{"compound": "TiIrO4", "space_group": "P-421m", "system": "neutral O vacancy (next to 1 Ir and 2 Ti), 24-atom cell, from the pure elements", "method": "vdW-DF-cx", "remark": "doubtful: it includes the strain energy of another functional's geometry", "defect formation energy [eV]": 4.07}
{"compound": "GeS", "system": "nanosheet", "method": "HSE06", "calculated widest band gap in the vicinity of the Fermi level [eV]": 2.494, "calculated E_gap (HOMO-LUMO) [eV]": 2.494}
{"compound": "cadmium hafnium oxide CdHfO₃", "space_group": "C2/m, #12", "system": "(001) slab, film thickness 7.1 Å", "method": "r²SCAN", "electron affinity [eV]": 3.24}
{"compound": "titanium tungsten nitride TiWN", "space_group": "P3m1, #156", "method": "PBE", "volume [Å³/atom]": 12.3}
{"compound": "K₄Ag₂SbBi", "space_group": "Amm2, #38", "method": "PBE", "hole conductivity effective mass (directional harmonic mean) [m₀]": 1.288}
{"compound": "AgInS2", "space_group": "Pna21", "system": "(010) surface, 8.2 Å film", "method": "HSE06@PBE", "E_vac − E_VBM [eV]": 6.67}
{"compound": "stannite Cu2CdGeSe4", "space_group": "I-42m", "system": "neutral Ge-on-Cd antisite, 32-atom cell, from the pure elements", "method": "r²SCAN+D3(BJ)", "remark": "doubtful: it includes the strain energy of another functional's geometry", "defect formation energy [eV]": 1.89}
{"compound": "ZnGe₂O₅", "space_group": "Cmcm, #63", "method": "rigid-ion Morse (force field)", "G_VRH [GPa]": 89.57, "Young's modulus (Voigt–Reuss–Hill average) [GPa]": 232.4, "max. Γ phonon freq. (computed cell) [cm^-1]": 942.5, "Voigt-Reuss-Hill Poisson ratio ν_VRH": 0.298, "v_L (polycrystal) [km s⁻¹]": 7.401, "S-wave velocity of the polycrystalline material [km s⁻¹]": 3.973}
{"compound": "titanium vanadium carbide Ti₅VC₆", "space_group": "C2/m, #12", "method": "PBEsol", "density of states within about 0.4 eV of the Fermi energy [states/eV per atom]": 0.248, "G_VRH [GPa]": 200.8, "Young's modulus (Voigt–Reuss–Hill average) [GPa]": 485.0, "Voigt-Reuss-Hill Poisson ratio ν_VRH": 0.207, "v_L (polycrystal) [km s⁻¹]": 10.25, "S-wave velocity of the polycrystalline material [km s⁻¹]": 6.227}
{"compound": "NbPSe", "space_group": "Immm, #71", "system": "(001) slab, film thickness 12.4 Å", "method": "PBEsol", "surface energy γ [J/m^2]": 1.17}
{"compound": "scandium gold germanide ScAuGe", "space_group": "P6₃mc, #186", "system": "(101̄0) slab, film thickness 3.7 Å", "method": "PBEsol", "vacuum work function [eV]": 4.55}
{"compound": "ordered Hf₀.₅Ti₀.₅O₂", "space_group": "Pmma, #51", "method": "r²SCAN", "cell length a [Å]": 3.894, "b lattice parameter [Å]": 3.882, "cell length c [Å]": 10.04, "density [g/cm^3]": 6.356, "average nearest-neighbor distance [Å]": 1.983, "minimum interatomic distance [Å]": 1.947, "lab value": "Hf0.5Ti0.5O2 (Pbcn): density = 7.21 g/cm³"}
{"compound": "hcp Ti", "system": "(0001) slab, film thickness 15.8 Å", "method": "PBE", "remark": "doubtful: it includes the strain energy of another functional's geometry", "surface energy γ [J/m^2]": 2.01, "lab value": "Ti (P63/mmc): mean surface energy = 1.7 J/m²"}
{"compound": "rutile RuO₂", "system": "Bᵢ (q = 0), cell size N_atoms = 24", "method": "PBEsol", "density of states within about 0.4 eV of the Fermi energy [states/eV per atom]": 0.533}
{"compound": "ordered In₀.₅Al₀.₅Sb", "space_group": "R3m, #160", "system": "V(Sb) (q = 0) (next to 1 Al and 3 In), cell size N_atoms = 28", "method": "PBE", "remark": "doubtful", "total spin moment m_s of the cell [μB]": 0.167, "largest single-site spin moment (m_max) [μB]": 0.012}
{"compound": "KSr₂AsI₂", "space_group": "P6̄m2, #187", "system": "(112̄0) slab, film thickness 4.5 Å", "method": "PBEsol", "electron affinity [eV]": 2.32}
{"compound": "cadmium antimonide CdSb", "space_group": "Pbca, #61", "method": "PBEsol", "volume [Å³/atom]": 28.7, "lab value": "volume = 28.46 Å³/atom (diffraction)"}
{"compound": "intermetallic WMo₂", "space_group": "Fmmm, #69", "method": "PBEsol", "density of states within about 0.2 eV of the Fermi energy [states/eV per atom]": 0.581, "Fermi-surface average of v_F [10⁵ m/s]": 7.106}
{"compound": "intermetallic LiBeIrCu", "space_group": "F4̄3m, #216", "method": "LDA (VWN)", "Fermi-surface average of v_F [10⁵ m/s]": 8.603}
{"compound": "dolomite-type BaB₂TiO₆", "space_group": "R3̄, #148", "system": "Zr(Ti), sublattice concentration 1/4", "method": "PBEsol", "ΔE_sub [eV]": -1.04}
{"compound": "intermetallic RuPt", "space_group": "P4/mmm, #123", "system": "Pd(Pt), biaxial ε_∥ = -1.6% on (001), 12.5% Pd", "method": "LDA", "density of states within about 0.4 eV of the Fermi energy [states/eV per atom]": 1.285}
{"compound": "ordered CdS₀.₅Se₀.₅", "space_group": "P3m1, #156", "system": "(112̄0) slab, film thickness 4.2 Å", "method": "PBEsol", "E_vac − E_VBM [eV]": 6.00}
{"compound": "Ni", "system": "(111) slab, film thickness 9.9 Å", "method": "revPBE", "density of states within about 0.2 eV of the Fermi energy [states/eV per atom]": 1.594, "spin polarization near E_F [%]": -79.67, "largest single-site spin moment (m_max) [μB]": 0.721}
{"compound": "Mo₄SSe₃Te₄", "space_group": "P3m1, #156", "system": "Sb(Te) (site 4 of 4), sublattice concentration 1/12", "method": "r²SCAN+rVV10", "ΔE_sub [eV]": 1.15}
{"compound": "potassium aluminum telluride KAlTe₂", "space_group": "I4/mcm, #140", "system": "(101) slab, film thickness 5.3 Å", "method": "LDA", "electron affinity [eV]": 2.57}
{"compound": "MnFe6", "space_group": "C2/m", "system": "(001) surface, 7.2 Å film", "method": "PBEsol", "remark": "doubtful", "calculated band gap [eV]": 0.00}
{"compound": "InGaSe2", "space_group": "R3m", "method": "LDA", "bulk modulus B [GPa]": 34}
{"compound": "Ga₃P₂N", "space_group": "Cmc2₁, #36", "method": "HSE06@PBE", "calculated band gap [eV]": 2.41}
{"compound": "BaSr₂Ti₂SnO₉", "space_group": "P3m1, #156", "system": "V(Ti) (q = 0) (site 2 of 2), cell size N_atoms = 30", "method": "SCAN", "total spin moment m_s of the cell [μB]": 4, "largest single-site spin moment (m_max) [μB]": 0.608}
{"compound": "SrPbBr₂I₂", "space_group": "C2/m, #12", "system": "nanosheet, number of layers: 2", "method": "PBE+D3(BJ)", "cleaving energy [J/m^2]": 0.16}
{"compound": "mercury sulfide HgS", "space_group": "P6₃mc, #186", "system": "(101̄0) slab, film thickness 7.2 Å", "method": "LDA", "remark": "doubtful: it includes the strain energy of another functional's geometry", "surface energy γ [J/m^2]": 0.54}
{"compound": "ordered Ge₀.₃₇₅Si₀.₆₂₅", "space_group": "P1, #1", "system": "In(Si) (site 5 of 5), sublattice concentration 1/20", "method": "PET-OMAD-S (machine-learned potential)", "ΔE_sub [eV]": 0.95}